DFT results

Task: estimate the DFT-LDA result for UAl3 (Pm-3m).
Answer: magnetic moment 0.00 μ_B/atom

Task: estimate the SCAN result for Mn3B (Pnma).
Answer: magnetic moment 2.46 μ_B/atom

Task: estimate the HSE06 hybrid DFT result for Dy2S2Te (I4/mmm).
Answer: magnetic moment 2.00 μ_B/atom

Q: What does HSE06 hybrid DFT give for BaK₂MnO₈V₂ (P-3m1) (+1% biaxial strain in the (11-20) plane)?
A: The magnetic moment is 0.36 μ_B/atom.

Task: estimate the GGA-PBEsol result for MnNi₅ (P-62m) (-2.25% biaxial strain in the (0001) plane, other dimensions held).
Answer: magnetic moment 0.88 μ_B/atom

Task: estimate the GGA-PBEsol result for Sr2LuFeO6 (Fm-3m) (+2% biaxial strain in the (001) plane, other dimensions held) (remark: not the ground state).
Answer: magnetic moment 0.30 μ_B/atom

Q: What does DFT-LDA give for MnB (Cmcm)?
A: The magnetic moment is 0.72 μ_B/atom.
Experimentally, it has a saturation moment per atom of 0.77 μB (10 K, vibrating-sample magnetometry).

Task: estimate the GGA-PBEsol result for Al₂CCr₄Si (P-6m2) (at 6 GPa).
Answer: magnetic moment 0.03 μ_B/atom

Q: What does r2SCAN meta-GGA give for CCrN₂Nb₂ (I4/mmm)?
A: The magnetic moment is 0.36 μ_B/atom.

Task: estimate the optB86b-vdW result for CaF₆Rh (R-3).
Answer: magnetic moment 0.12 μ_B/atom

Task: estimate the GGA-PBEsol result for Se₄VZn₂ (I-4) (-1.2% biaxial strain in the (001) plane).
Answer: magnetic moment 0.14 μ_B/atom

Task: estimate the TM result for Co₇Rh (I4/mmm).
Answer: magnetic moment 1.72 μ_B/atom

Q: What does GGA-PBEsol give for Ti (Pm-3n)?
A: The magnetic moment is 0.36 μ_B/atom.

Task: estimate the GGA-PBEsol result for double perovskite CoO₆ReSr₂.
Answer: magnetic moment 0.20 μ_B/atom

Task: estimate the TPSS result for Co₃Cu (P6₃/mmc).
Answer: magnetic moment 1.29 μ_B/atom

Q: What does DFT-LDA give for B₂CoFe (Amm2) (+3% biaxial strain in the (100) plane, other dimensions held)?
A: The magnetic moment is 0.26 μ_B/atom.